Q: What does r²SCAN give for CoBe4Al in F-43m?
A: The net magnetic moment μ is 0.00 μB per atom.

Q: What does rev-vdW-DF2 give for Bi4GeTe4 in P-3m1, no. 164?
A: The formation energy per atom is -0.14 eV per atom.

Q: What does r2SCAN+rVV10 give for BiGaS3 in P-3m1?
A: The net magnetic moment μ is 0.00 μB per atom.

Q: What does r²SCAN give for Co3Rh12Ga in Im-3m, no. 229?
A: The cell volume per atom is 13.4 Å3/atom.

Q: What does HSE give for Mn3Si5 in P-4n2?
A: The calculated energy gap is 0.00 eV.

Q: What does r2SCAN+rVV10 give for Cr3Ti2WO16 in P-1, no. 2?
A: The bulk modulus B is 35 GPa.

Task: estimate the r²SCAN result for CuW8N12 in P312, no. 149.
Answer: cell volume per atom 10.6 Å3/atom

Q: What does r²SCAN give for Sc17SnSe18S18 in P1, no. 1?
A: The net magnetic moment μ is 0.00 μB per atom.

Q: What does r2SCAN0 give for CoAlO3 in R3c?
A: The calculated energy gap is 5.30 eV.

Task: estimate the the study of adsorption in HSE06 (starting from r2SCAN's structures) result for a (0001)-oriented CaCoZr2O6 surface in R-3, no. 148.
Answer: HSE06 adsorption energy of H2O -0.45 eV, HSE06 adsorption energy of NH3 -0.86 eV and HSE06 adsorption energy difference (H2O minus NH3) 0.41 eV

Task: estimate the r²SCAN result for LiLa2CuO6 in R-3, no. 148.
Answer: calculated Eg (direct) 0.81 eV

Task: estimate the r²SCAN result for Ti6O11 in C2/m, no. 12.
Answer: cell volume per atom 11.9 Å3/atom
In the lab, it shows a volume of 11.48 Å³/atom (diffraction).

Q: What does r²SCAN give for Ba4Al9 in I4/mmm, no. 139?
A: The cell volume per atom is 30.6 Å3/atom.

Task: estimate the r2SCAN+D4 result for a (10-11)-oriented Ge2TeO6 surface in P31m, no. 157.
Answer: surface formation energy 0.79 J m-2

Task: estimate the an estimate of Ce³⁺'s light (r2SCAN+U ΔSCF and a learned potential's force constants, scaled to measurement) result for Rb2GdThO3N in Pm, no. 6.
Answer: estimated Eem (Ce³⁺, 5d→4f) 1.78 eV

Q: What does r2SCAN+rVV10 give for K4Mg2SiAs4 in I-42m?
A: The net magnetic moment μ is 0.00 μB per atom.

Task: estimate the r2SCAN+rVV10 result for a (110)-oriented In2Te2S surface in Imm2, no. 44.
Answer: surface formation energy 0.45 J m-2

Task: estimate the HSE result for Nd2Bi2Ti3O12 in Aea2 (remark: without spin-orbit coupling).
Answer: HSE06 conduction-band complexity factor 1.9, effective mass m* of electrons along the axis of smallest mass from the HSE06 hybrid functional 0.47 m₀, minimum same-k energy spacing from the lowest conduction band to the next near the conduction band minimum in HSE06 0.34 eV, assured Nv*K* for electrons (HSE06) 1.9, assured electron DOS mass mde calculated with the HSE06 hybrid functional 1.25 m₀ and HSE06 minimum same-k energy spacing from the lowest conduction band to the next near the conduction band minimum (up to 5 eV) 0.34 eV

Task: estimate the r2SCAN+rVV10 result for GaOF in Pnma, no. 62.
Answer: shear modulus of elasticity 40 GPa and modulus of elasticity 107 GPa

Q: What does r²SCAN give for PtCu3Be4 in Im-3m, no. 229?
A: The density is 8.63 g/cm^3, the decomposition energy ΔEd (compound minus competing phases) is 53 meV per atom, the atomisation energy per atom is 4.34 eV per atom and the density of states at the Fermi level is 0.28 per eV per atom.

Task: estimate the r²SCAN result for LuPd7 in Fm-3m.
Answer: shear modulus of elasticity 51 GPa and modulus of elasticity 139 GPa

Q: What does r²SCAN give for a (0001)-oriented Pb6Sc7Hf8N12 surface in P-3m1, no. 164?
A: The surface formation energy is 0.09 J m-2.

Q: What does HSE give for Ga4Zr3O12 in C2/m, no. 12?
A: The calculated energy gap is 4.97 eV.

Task: estimate the r²SCAN result for SrMg3Pt2 in P6/mmm.
Answer: bulk modulus B 68 GPa